Ba4AgMo5O20 in P-1 by r²SCANh (remark: the magnetic order is undecided) => net magnetization 0.00 μ_B/atom
TiTaW3Cd in P4/nmm by DFT-PBEsol => net magnetization 0.00 μ_B/atom
Sc6C3Sb2HF in P3m1 by DFT-r2SCAN => crystal density 4.70 g/cm^3, energy relative to competing phases 20 meV per atom, atomization energy per atom 5.44 eV/atom, electronic density of states at the Fermi level N(E_F) 0.23 per eV per atom
Zn5AlV5O17(CO4) in P1 by r²SCANh => ΔH_f -2.18 eV/atom
Li4IrPtGa2 in R3m by DFT-r2SCAN => crystal density 8.62 g/cm^3, atomization energy per atom 3.67 eV/atom, electronic density of states at the Fermi level N(E_F) 0.277 per eV per atom
CaSb2O6 in P6_3/mcm by DFT-r2SCAN => cell volume per atom 13.6 Å^3/atom [measured: CaSb2O6 (P-31m): volume = 13.27 Å³/atom (294 K, diffraction)]
Ti3Os2C2 in R-3m by DFT-r2SCAN => cell volume per atom 12.2 Å^3/atom
SeS3 in P2_1 by DFT-r2SCAN => crystal density 2.40 g/cm^3, energy relative to competing phases 41 meV per atom, atomization energy per atom 2.81 eV/atom [measured: SeS3 (phase not stated): density = 2.44 g/cm³]
Ag3VSe4 in P-43m, neutral Ag vacancy defect, Ag-rich by DFT-r2SCAN => formation energy 0.54 eV
La3Si2O(0 1 0) slab in C2/c by DFT-r2SCAN => work function φ 2.55 eV
NiCu2Au5 in P4/mmm by DFT-r2SCAN => net magnetization 0.00 μ_B/atom
enargite-type Cu3PS4, interstitial H by the study of a defect (r²SCAN, against HSE06's band edges) => E_form (mid-gap Fermi level, growth conditions favoring the defect) 2.03 eV
Tl4TiO4(1 1 2) slab in I-4 by r²SCAN+rVV10 => E_surf 0.40 J/m^2
Sr3Ge2Sb4 in P2_1/c by DD-r²SCANH with spin-orbit coupling => smallest vertical gap relative to the band gap E_g, both from DD-r2SCANH 0.03 eV
MoNiPt in Pmmn by DFT-r2SCAN => crystal density 14.12 g/cm^3, atomization energy per atom 5.52 eV/atom, electronic density of states at the Fermi level N(E_F) 0.64 per eV per atom
Sr2MgAlB3O9 in P6_3/m by DFT-r2SCAN => self-trapped hole (STH) binding energy 0.95 eV, hole polaron level above the VBM 2.78 eV